Computed values

Ta2WB2 (space group P4/mbm), (100) surface, 12.1 Å film
functional: r²SCAN
DOS near EF (about ±0.2 eV): 0.427 states/eV per atom

Zr3Ti2TaN6 (space group C2/m)
functional: r2SCAN+SOC
DOS near EF (about ±0.4 eV): 0.387 states/eV per atom

β-Al2TiO5 (space group Cmcm)
functional: B3PW91
theoretical widest gap in the density of states around EF: 5.070 eV
theoretical energy gap between occupied and unoccupied states: 5.070 eV

Mg2Ac4Ni2O11N (space group Pm), close pair
functional: CAM-B3LYP
theoretical energy gap between occupied and unoccupied states: 4.569 eV
total magnetic moment per cell: 2 μ_B
highest spin magnetic moment among all atomic sites: 0.848 μ_B

Sc4Sb2AsTe (space group P2/m), substitutional gallium on the scandium site (next to 2 As, 3 Sb and 1 Te), 1 out of 16
functional: SOGGA
DOS near EF (about ±0.4 eV): 0.319 states/eV per atom

HfNiGe (space group P63mc), (10-10)-oriented surface, 10.6 Å thick layer
functional: TM
remark: doubtful: it includes the strain energy of another functional's geometry
E_surf: 2.7 J/m^2

LuSbI6 (space group C2), substitutional selenium on the iodine site (site 3 of 3), 1 out of 24
functional: HSE06+D3(BJ)
substitution energy: 1.9 eV

GaAl2N3 (space group I-4m2), neutral gallium-on-nitrogen antisite defect (next to 2 Al and 2 Ga), supercell of 54 atoms
functional: HSE06
theoretical widest gap in the density of states around EF: 1.661 eV
theoretical energy gap between occupied and unoccupied states: 0.000 eV
total magnetic moment per cell: 2 μ_B
highest spin magnetic moment among all atomic sites: 0.347 μ_B
experiment: GaAl2N3 (alloy, P63mc): band gap 4.87 eV (film, optical transmittance and reflectance)

CsNaPH (space group P3m1), (11-20) surface, 10.2 Å film
functional: r²SCAN
E_surf: 0.3 J/m^2

Cd2HgS2Te (space group Imm2), (100)-oriented surface, 12.9 Å thick layer
functional: HSE06
E_surf: 0.2 J/m^2

Au3Ag4Sn2 (space group C2/m), (100) surface, 8.9 Å film
functional: LDA
remark: doubtful: it includes the strain energy of another functional's geometry
E_surf: 1.1 J/m^2

Ta6VRu (space group I4/mmm), substitutional iron on the ruthenium site, 1 out of 4
functional: PBEsol
DOS near EF (about ±0.4 eV): 0.975 states/eV per atom

CsAuH3 (space group I4/mmm), substitutional barium on the cesium site, 1 out of 6
functional: PET-OMat-S (machine-learned potential)
substitution energy: -0.6 eV

Y2Ga2I5Cl3 (space group P1)
functional: rVV10
ΔHf: -1.6 eV/atom

TaNiAl2 (space group P4/mmm), (110)-oriented surface, 6.0 Å thick layer
functional: vdW-DF-C09
DOS near EF (about ±0.2 eV): 0.656 states/eV per atom

Li2Cd2Ti (space group P4/m)
functional: WC
DOS near EF (about ±0.4 eV): 0.673 states/eV per atom
spin polarisation of the electronic states near the Fermi level: 35.32 %
highest spin magnetic moment among all atomic sites: 1.940 μ_B

SrCa2LaIr (space group P4/mmm), neutral calcium-on-strontium antisite defect, 30-atom supercell, elemental reference states
functional: PBEsol
E_f: 0.0 eV

SrAsH (space group P21/m), (110)-oriented surface, 12.6 Å thick layer
functional: r²SCAN
E_vac − E_CBM: 2.6 eV

TiHf2NbC4 (space group P2/m), neutral hafnium vacancy (site 2 of 2), 32-atom supercell, elemental reference states
functional: r²SCAN
E_f: 7.7 eV

TaPd (space group P4/mmm)
functional: PBEsol
lowest Γ-point phonon frequency excluding acoustic modes (imaginary reported as negative): 130.2 cm-1

ordered VSe0.25S0.75 (space group Pm)
functional: vdW-DF-C09
remark: doubtful: it includes the strain energy of another functional's geometry
energy of mixing ΔE_mix (reference states: VS and VSe, both in space group Pnma): 20.98 meV per atom

4H-SnS2 (space group P63mc), substitutional silicon on the tin site, 1 out of 8
functional: ωB97X
theoretical widest gap in the density of states around EF: 6.290 eV
theoretical energy gap between occupied and unoccupied states: 6.290 eV
experiment: undoped SnS2 (4-layer polytype, P63mc): band gap 2.22 eV (optical absorption)

K3MoSe4 (space group I-43m)
functional: r²SCAN
magnetization M: 0.1 Bohr magnetons per atom

Rb2NaLaF6 (space group I4/m), (100)-oriented surface, 9.5 Å thick layer
functional: HSE06
E_vac − E_CBM: 1.4 eV

YMn2B2 (space group I4/mmm), (100)-oriented surface, 3.4 Å thick layer
functional: HSE06
remark: doubtful
electron work function: 3.1 eV

Sr3Al2SnO9 (space group P-3m1), neutral hydrogen interstitial defect, 45-atom supercell, elemental reference states
functional: r2SCAN-L
remark: doubtful: it includes the strain energy of another functional's geometry
E_f: -1.3 eV

YScMn2CSi2 (space group Cm), (010) surface, 7.4 Å film
functional: HSE06
DOS near EF (about ±0.2 eV): 0.350 states/eV per atom
spin polarisation of the electronic states near the Fermi level: 29.62 %
highest spin magnetic moment among all atomic sites: 3.287 μ_B

Cu2Te2O5Cl2 (space group P-4), Br substituting for Cl, 1 in 8
functional: HSEsol
remark: not the ground state; doubtful
theoretical widest gap in the density of states around EF: 2.908 eV

NbVMo2B4 (space group Amm2)
functional: PBEsol
DOS near EF (about ±0.4 eV): 0.415 states/eV per atom

Al4PAsSb2 (space group P3m1), (11-20)-oriented surface, 4.1 Å thick layer
functional: HSE06
theoretical direct band gap: 2.518 eV

PdPtGe (space group P63mc), neutral palladium vacancy, supercell of 36 atoms
functional: HSE06
DOS near EF (about ±0.4 eV): 0.265 states/eV per atom

In2GaSb3 (space group P3m1), neutral indium-on-antimony antisite defect (site 4 of 6), 36-atom supercell, elemental reference states
functional: AM05
remark: doubtful: it includes the strain energy of another functional's geometry
E_f: 1.3 eV